Mg2SnO4 (magnesium orthostannate) [Pnma] by HSE06 => calculated band gap 3.6 eV
Al2MgSi2As2 [R-3m] by HSE06+D3 => calculated band gap 0.4 eV
chalcopyrite MgSiP2 [I-42d] by HSE06 => calculated band gap 2.0 eV; vs lab value: band gap 2.34 eV (chalcopyrite, UV-vis-NIR transmittance)
cubic perovskite cesium magnesium fluoride by r2SCAN+rVV10 => calculated band gap 8.0 eV
TcPbO3 [C2221] by HSE06 => calculated band gap 2.5 eV
Sn12Ge11TeO48 [Cmmm] by B3LYP => calculated band gap 1.9 eV
chalcopyrite GaAlAs2 [I-42d] by HSE06 => calculated band gap 2.1 eV
InCuSiSe4 [I-4] by HSE06 => calculated band gap 2.2 eV
CoSbS3 [R-3] by HSE06 => calculated band gap 1.1 eV
Ni3Cr4O9 [C2/c] by HSE06 => calculated band gap 4.0 eV
Pt2AsP3 [Pm] by r2SCAN+rVV10 => calculated band gap 0.0 eV
CrRhTe2 [P-3m1] by r2SCAN => calculated band gap 0.0 eV
GaCoZr4 [P4/mcc] by r2SCAN => calculated band gap 0.0 eV
Al2SbAs [I-42d] by HSE06 => calculated band gap 1.8 eV
Cs6Br7 [P2/m] by HSE06 => calculated band gap 3.2 eV
Mg2GeO4 [Fd-3m] by an optimally tuned hybrid with spin-orbit coupling => calculated band gap 6.7 eV; vs lab value: Mg2GeO4 (spinel, Fd-3m): optical gap 5.1 eV (film, spectroscopic ellipsometry)
TcSc3Ba4O12 [Cmmm] by HSE06 => calculated band gap 1.6 eV
Zn2Ru3Si2 [I4/mmm] by r2SCAN => calculated band gap 0.0 eV
Hf7Mg8PbF48 [Fm-3m] by HSE06 => calculated band gap 6.3 eV
SnAl7Cu24 [Pm-3m] by r2SCAN => calculated band gap 0.0 eV
CeLaN2 [R-3m] by r2SCAN => calculated band gap 0.0 eV
SnTi2O6 [P42/mnm] by HSE06 => calculated band gap 3.3 eV
VTiGe [P4/nmm] by HSE06 => calculated band gap 0.0 eV
GaFeRh2 [Fm-3m] by HSE06 => calculated band gap 0.0 eV